TaAg in P4/nmm
functional: LAK
mean atomic volume: 18.9 Å3/atom

InSc2BN4 in Cm, -0.75% biaxial strain in the (010) plane
functional: PBEsol
mean atomic volume: 12.3 Å3/atom

4H-ZnS in P63mc, -0.8% biaxial strain in the (0001) plane
functional: LDA
mean atomic volume: 18.5 Å3/atom
experiment: unstrained ZnS (4-layer polytype, P63mc): volume 19.81 Å³/atom (diffraction)

Li9Ge4 in P63/mmc, +2.4% uniaxial strain along [0001]
functional: PBE
mean atomic volume: 16.3 Å3/atom
experiment: unstrained Li9Ge4 (Cmcm): volume 16.61 Å³/atom (diffraction)

rutile tin dioxide in P4<sub>2</sub>/mnm
functional: PBE
mean atomic volume: 12.6 Å3/atom
experiment: volume 11.92 Å³/atom (diffraction)

Sr<sub>2</sub>RuO<sub>2</sub>S<sub>2</sub> in I4/mmm, +1.5% (110) biaxial strain
functional: CHGNet 0.3.0 (machine-learned potential)
mean atomic volume: 18.5 Å3/atom

Ga<sub>2</sub>AlSbAs<sub>2</sub> in P3m1, -2% axial strain in the [11-20] direction
functional: PBE
mean atomic volume: 25.6 Å3/atom

Ag12Sn3Sb in Pmm2
functional: r2SCAN
mean atomic volume: 19.0 Å3/atom

ordered Hg<sub>0.5</sub>Zn<sub>0.5</sub>Se in P3m1, +2.4% axial strain in the [1-100] direction
functional: PBEsol
mean atomic volume: 25.7 Å3/atom

HfFeSi<sub>2</sub> in Immm
functional: PBE
mean atomic volume: 14.0 Å3/atom

MnPdTe2 in P-3m1
functional: SevenNet-0 (machine-learned potential)
mean atomic volume: 22.8 Å3/atom

Cd2HgZnTe4 in P3m1, P3m1 order with 10% unlike pairs
functional: PBEsol
mean atomic volume: 32.7 Å3/atom

boron phosphide in P-6m2
functional: GFN1-xTB (tight binding)
mean atomic volume: 15.9 Å3/atom
experiment: BP (F-43m): volume 11.68 Å³/atom (diffraction)

ordered Hf<sub>0.5</sub>Zr<sub>0.5</sub>Ge in P4/mmm
functional: SevenNet-0 (machine-learned potential)
mean atomic volume: 20.5 Å3/atom

ordered Sc<sub>0.8</sub>In<sub>0.2</sub>N in C2/m
functional: r2SCAN+rVV10
mean atomic volume: 11.6 Å3/atom

1T-TaSe2 in P-3m1, +2% biaxial strain in the (0001) plane
functional: rev-vdW-DF2
mean atomic volume: 22.4 Å3/atom
experiment: unstrained TaSe2 (P63/mmc): volume 21.75 Å³/atom (diffraction)

Ge3N2P2 in Pm, -1% biaxial strain in the (001) plane
functional: SevenNet-0 (machine-learned potential)
mean atomic volume: 16.4 Å3/atom

SnSeTe in P3m1, -1.5% axial strain in the [1-100] direction
functional: LDA
mean atomic volume: 26.4 Å3/atom

ordered GeS<sub>0.5</sub>Se<sub>1.5</sub> in C2, +0.8% axial strain in the [001] direction
functional: PET-MAD-S 1.6 (machine-learned potential)
mean atomic volume: 27.2 Å3/atom

WMo<sub>2</sub> in Fmmm
functional: SevenNet-0 (machine-learned potential)
mean atomic volume: 16.1 Å3/atom

ZrNbC<sub>2</sub> in R-3m
functional: PBE
mean atomic volume: 12.2 Å3/atom

Pb2TiVO6 in P4/mmm
functional: WC
mean atomic volume: 11.8 Å3/atom

HfZr3CN3 in Amm2, -2.4% uniaxial strain along [001]
functional: PBEsol
mean atomic volume: 11.7 Å3/atom

Mn2Fe3Ni5 in P2/m
functional: MEAM (force field)
remark: doubtful: it relaxed to a cell whose proportions differ from the given one's by over 8%
mean atomic volume: 11.6 Å3/atom

Cd<sub>5</sub>HgS<sub>3</sub>Te<sub>3</sub> in P3m1, +1% (11-20) biaxial strain
functional: MACE-MPA-0 (machine-learned potential)
mean atomic volume: 32.0 Å3/atom

ordered Zn<sub>0.5</sub>Hg<sub>0.5</sub>Se<sub>0.5</sub>Te<sub>0.5</sub> in Pmm2, +3% (001) biaxial strain
functional: Stillinger-Weber (force field)
mean atomic volume: 28.7 Å3/atom

Sr<sub>2</sub>TiMnO<sub>6</sub> in P4/mmm
functional: LDA
remark: not the ground state
mean atomic volume: 11.0 Å3/atom

Ba<sub>3</sub>La<sub>2</sub>Bi<sub>3</sub> in P-4m2
functional: PBE
mean atomic volume: 41.6 Å3/atom

B2 ScCu
functional: LDA
mean atomic volume: 16.0 Å3/atom
experiment: volume 17.26 Å³/atom (diffraction)

Cs<sub>2</sub>NaNiF<sub>6</sub> in Fm-3m
functional: PBEsol
mean atomic volume: 15.9 Å3/atom

iron metagermanate in C2/c, +3% (001) biaxial strain
functional: PBE
mean atomic volume: 12.8 Å3/atom
experiment: unstrained FeGeO3 (C2/c): volume 11.41 Å³/atom (diffraction)

magnesium aluminate in I4/mmm
functional: PBEsol
mean atomic volume: 9.9 Å3/atom
experiment: MgAl2O4 (Fd-3m): volume 9.45 Å³/atom (diffraction)